First-principles data

HSE06 hybrid DFT predicts that RbAs<sub>4</sub>O<sub>6</sub>Br (space group P6/mmm) has a calculated least direct gap of 4.61 eV. r2SCAN with independent particles and HSE06's gap, at 589 nm predicts that InMgP<sub>3</sub>O<sub>9</sub> (space group P-6c2) (gap: HSE06, wavelength: 589, thickness: 500) has a refractive index at 589 nm, if that lies below the direct gap of 1.73 and a birefringence at 589 nm, if that lies below the direct gap of 0.064. r2SCAN meta-GGA gives IrRhSc<sub>2</sub> (space group Fm-3m) a phonon-limited resistivity at 300 K along the best direction in r2SCAN of 4.48 μΩ cm, a ratio of the highest to the lowest resistivity by direction in r2SCAN of 1, a phonon-limited resistivity at 77 K by Ziman's formula in r2SCAN of 0.62 μΩ cm, a rise of the phonon-limited resistivity with temperature at 300 K in r2SCAN of 0.375 % per K, a Drude lifetime of the electrons at 300 K in r2SCAN of 76.5 fs and a plasma energy in r2SCAN of 3.78 eV. a learned potential, quasi-harmonic to first order, on a structure that the potential relaxed and DFT didn't predicts that NiLuC<sub>2</sub> (space group Amm2) has a mean linear thermal expansion at 300 K by a learned potential of 7.9 10⁻⁶/K, a mean linear thermal expansion from 300 to 1000 K by a learned potential of 9.2 10⁻⁶/K, a mean Grüneisen parameter at 300 K by a learned potential of 1.43, a thermal pressure coefficient at 300 K by a learned potential of 3.87 MPa/K, a thermal expansion along a at 300 K by a learned potential of 12.4 10⁻⁶/K and a thermal expansion along b at 300 K by a learned potential of 3.7 10⁻⁶/K. r2SCAN meta-GGA gives K<sub>2</sub>S<sub>3</sub> (space group Cmc2<sub>1</sub>) a volume of 27.2 Å³/atom. In the lab, it shows a volume of 27.08 Å³/atom (diffraction). r2SCAN meta-GGA gives CdHgSiTe<sub>4</sub> (space group P-42<sub>1</sub>m) a formation energy of -0.26 eV/atom. PBEsol, harmonic predicts that Be<sub>2</sub>KBr<sub>3</sub>Cl<sub>2</sub> (space group C2) has a lowest optical phonon at Γ (negative if imaginary) by PBEsol of 37 cm⁻¹, a highest phonon at Γ without the LO shift by PBEsol of 600 cm⁻¹, a lowest phonon among the waves that double the cell (negative if imaginary) by PBEsol of 25 cm⁻¹, a most imaginary phonon (negative, or 0 if there is none) by PBEsol of 0 cm⁻¹, a top of the phonon spectrum by PBEsol of 639 cm⁻¹ and a mean phonon frequency by PBEsol of 212 cm⁻¹. r2SCAN meta-GGA predicts that HfZrRu2H6 (space group Amm2) has a density of 9.10 g/cm³, an energy above competing phases of 0 meV/atom, a cohesive energy of 4.30 eV/atom and a states at Fermi level of 0.21 per eV per atom. r2SCAN, static, by perturbation theory gives CsAlH5As3O12 (space group Cc) a static d for like polarisations in the best direction of 0.33 pm/V and a powder's static d of 0.24 pm/V. r2SCAN meta-GGA predicts that LiSi<sub>8</sub> (space group Amm2) has a formation energy of 0.07 eV/atom. r2SCAN, of the electrons alone, at long wavelengths predicts that HfLiCsSe<sub>3</sub> (space group Cmcm) has a refractive index of 2.475 and a birefringence of 0.593. HSE06 with spin-orbit coupling predicts that LiNbTe2 (space group P63/mmc) has a calculated band gap of 0.82 eV. a calculation of effective masses (r2SCAN on HSE06's structure, without spin-orbit coupling) predicts that spinel Al<sub>2</sub>CdO<sub>4</sub> has a hole mass in the lightest direction of 1.53 mₑ, a hole mass in the heaviest direction of 1.53 mₑ, a holes' distance to the next band at their edge of 0.07 eV, an electrons' least distance to the next band, among the states near their edge of 4.02 eV, a holes' least distance to the next band, among the states near their edge of 0.00 eV and a distance from the electrons' edge to the other spin's of 0.00 eV. r2SCAN meta-GGA predicts that LiBF<sub>4</sub> (space group P2<sub>1</sub>) has a volume of 10.4 Å³/atom. When LiBF4 (P3121) is measured, the volume is 12.67 Å³/atom (200 K, diffraction). HSE06 hybrid DFT predicts that Ba<sub>3</sub>B<sub>2</sub>Se<sub>6</sub> (space group R-3c) has a calculated least direct gap of 3.42 eV. scattering in proportion to the density of states in r2SCAN with spin-orbit coupling gives PbRbSb (space group Imm2) (temperature: 600, doping: 20) a Seebeck coefficient with 10²⁰ electrons per cm³ at 600 K, with scattering in proportion to the density of states of -167 μV/K and a Seebeck coefficient with 10²⁰ holes per cm³ at 600 K, with scattering in proportion to the density of states of 143 μV/K. r2SCAN meta-GGA gives Nb<sub>2</sub>O<sub>5</sub> (space group P1) a calculated band gap of 2.63 eV. Measurements on Nb2O5 (phase not stated) find a band gap of 3.48 eV. DFT (PBEsol) gives Zr<sub>3</sub>CTe (space group Cmcm) a formation energy of -0.88 eV/atom. r2SCAN meta-GGA gives Cs<sub>3</sub>P<sub>2</sub>F<sub>12</sub>I (space group R-3c) a volume of 21.8 Å³/atom. r2SCAN meta-GGA gives SnTi<sub>3</sub>C (space group Pm-3m) a share of sunlight that a flat surface absorbs of 50 %, a plasmonic quality −ε1/ε2 at 450 nm of 0.00, a reflectance at 450 nm of 45 % and a contrast of the reflectance between polarisations at 450 nm of 2 points. r2SCAN+rVV10 predicts that Bi<sub>2</sub>O<sub>2</sub>S (space group Pnnm) has a density of 9.09 g/cm³, an energy above competing phases of -45 meV/atom and a cohesive energy of 3.89 eV/atom. r2SCAN meta-GGA predicts that tetragonal NaHoIn7 (space group P4/mmm, no. 123) has a density of 6.80 g/cm³ and a states at Fermi level of 0.417 per eV per atom. rev-vdW-DF2 gives ThSe<sub>2</sub> (space group P4/n) a volume of 27.0 Å³/atom. As measured, ThSe2 (Pnma) has a volume of 25.41 Å³/atom (diffraction). Boltzmann equation in r2SCAN gives RhYSr<sub>3</sub>O<sub>6</sub> (space group R-3c) a share of the lattice thermal conductivity that is tunnelling between modes at 300 K by the Boltzmann equation in r2SCAN of 8 %, a mean lattice thermal conductivity in r2SCAN at 300 K of 6 W/(m K), a ratio of the best direction's lattice thermal conductivity to the worst's at 300 K by the Boltzmann equation in r2SCAN of 1.79, a lattice thermal conductivity in its worst direction at 300 K by the Boltzmann equation in r2SCAN of 4.74 W/(m K) and a mean width of the phonons, as a share of their frequency, at 300 K by the Boltzmann equation in r2SCAN of 1.6 %. r2SCAN, of the electrons alone, at long wavelengths predicts that CsSrF3 (space group Pm-3m) has a refractive index of 1.471 and a birefringence of 0.000. r2SCAN+rVV10 predicts that Rb3Tl2Cl5 (space group P4/mmm) has a density of 4.91 g/cm³, an energy above competing phases of 3 meV/atom and a cohesive energy of 3.23 eV/atom. an independent-particle absorption spectrum (r2SCAN, shifted to HSE06's gap) predicts that CdLuCsSe<sub>3</sub> (space group Cmcm) has a birefringence at 589 nm of 0.180, a refractive index at 589 nm of 2.43 and a calculated height of the onset of absorption above the band gap of 0.08 eV. DFT (PBEsol) gives Zn<sub>2</sub>Pd<sub>3</sub>Ca (space group P6/mmm) a magnetic moment of 0.00 μB/atom. r2SCAN meta-GGA gives Pb3Ga4O6(PO4)2 (space group P321) a formation energy of -2.03 eV/atom. r2SCAN+rVV10 gives Rb<sub>5</sub>Sb<sub>4</sub> (space group C2/m) a magnetic moment of 0.00 μB/atom. r2SCAN meta-GGA predicts that CdBaSbAs (space group Imm2) has a volume of 29.9 Å³/atom. derived from VASP (r2SCAN) and from harmonic phonons (PBEsol) predicts that Be<sub>2</sub>TaB<sub>2</sub> (space group I4/mmm) has a harmonic heat capacity per volume at 298 K by PBEsol of 3.09 MJ/(m³·K).